Simulation summary

At the HSE06 level, AlGaIn₂P₄ (No. 156) (external pressure of 4 GPa) shows a lattice parameter a of 3.943 Å, a unit-cell parameter c of 13.05 Å, a density of 4.255 g/cm^3, a mean nearest-neighbour distance of 2.395 Å, a shortest Ga–X distance (X in the first shell) of 2.350 Å and a longest center-to-vertex distance in the Ga coordination polyhedron of 2.392 Å.

According to r2SCAN, NaBa4CuC2O10 (I-42m) (at 3 GPa) has a lattice parameter a of 5.760 Å, a unit-cell parameter c of 15.22 Å, a density of 5.391 g/cm^3, a mean nearest-neighbour distance of 1.803 Å, a shortest O–X distance (X in the first shell) of 1.283 Å and a longest center-to-vertex distance in the O coordination polyhedron of 1.826 Å.

According to r2SCAN, rhombohedral perovskite LAO (uniaxial [11̄00] strain of +2.4%) has a lattice parameter a of 5.455 Å, a unit-cell parameter c of 13.07 Å, a density of 6.428 g/cm^3, a mean nearest-neighbour distance of 2.032 Å, a shortest O–X distance (X in the first shell) of 1.899 Å and a longest center-to-vertex distance in the O coordination polyhedron of 1.937 Å. Measurements on unstrained LaAlO3 (pseudo-cubic perovskite, R-3c) find a = 3.79 Å (single crystal, pseudo-cubic lattice parameter). Measurements on unstrained LaAlO3 (rhombohedral perovskite, R-3c) find a density of 6.51 g/cm³.

According to r2SCAN, Al₂GaN₃ (No. 71) (+1.5% equibiaxial strain in (010)) has a lattice parameter a of 2.943 Å, a unit-cell edge length b of 4.051 Å, a unit-cell parameter c of 8.836 Å, a density of 5.224 g/cm^3, a mean nearest-neighbour distance of 2.026 Å and a shortest Ga–X distance (X in the first shell) of 2.025 Å.

At the r2SCAN level, TiZn2Si (P4/mmm) (+1% biaxial strain in the (001) plane) shows a lattice parameter a of 3.795 Å, a unit-cell parameter c of 3.948 Å, a density of 6.036 g/cm^3, a mean nearest-neighbour distance of 2.684 Å, a shortest Si–X distance (X in the first shell) of 2.684 Å and a longest center-to-vertex distance in the Si coordination polyhedron of 2.738 Å.

According to r2SCAN, MgCuO2 (Cmme) (+3% uniaxial strain along [010]) has a lattice parameter a of 5.956 Å, a unit-cell edge length b of 8.470 Å, a unit-cell parameter c of 2.989 Å, a density of 5.280 g/cm^3, a mean nearest-neighbour distance of 2.029 Å and a longest center-to-vertex distance in the Cu coordination polyhedron of 2.118 Å.

At the r2SCAN level, Cu3Au-type SnNi₃ shows a lattice parameter a of 3.688 Å, a density of 9.757 g/cm^3 and a mean nearest-neighbour distance of 2.608 Å. Experiment gives it a = 3.735 Å (diffraction).

At the r2SCAN level, AuLa₂LiO₂Se₂ (No. 115) (+1.6% equibiaxial strain in (001)) shows a lattice parameter a of 4.190 Å, a unit-cell parameter c of 8.945 Å, a density of 7.103 g/cm^3, a mean nearest-neighbour distance of 2.534 Å, a shortest Li–X distance (X in the first shell) of 2.665 Å and a longest center-to-vertex distance in the Li coordination polyhedron of 2.963 Å.

According to r2SCAN, InGaAs2 (P3m1) has a lattice parameter a of 4.151 Å, a unit-cell parameter c of 6.863 Å, a density of 5.421 g/cm^3, a mean nearest-neighbour distance of 2.506 Å and a minimum nearest-neighbour distance for Ga of 2.458 Å.

At the r2SCAN level, MgKRbH₄ (No. 107) (external pressure of 15 GPa) shows a lattice parameter a of 3.659 Å, a unit-cell parameter c of 12.38 Å, a density of 3.063 g/cm^3, a mean nearest-neighbour distance of 2.016 Å, a shortest Rb–X distance (X in the first shell) of 2.439 Å and a longest center-to-vertex distance in the Rb coordination polyhedron of 2.663 Å.

At the r2SCAN level, Fe₉Ge (No. 12) (external pressure of 5 GPa) shows a lattice parameter a of 12.09 Å, a unit-cell edge length b of 4.008 Å, a unit-cell parameter c of 4.930 Å, a density of 8.316 g/cm^3, a mean nearest-neighbour distance of 2.444 Å and a shortest Fe–X distance (X in the first shell) of 2.424 Å. Measurements on Fe0.9Ge0.1 (α solid solution, Im-3m) at ambient pressure find a density of 7.97 g/cm³ (heat treated at 1000 C).

At the r2SCAN level, CuLaSi₃ (No. 42) (remark: doubtful: the k-mesh, or the interpolation on it, may be too coarse) shows a lattice parameter a of 6.147 Å and a unit-cell edge length b of 6.210 Å.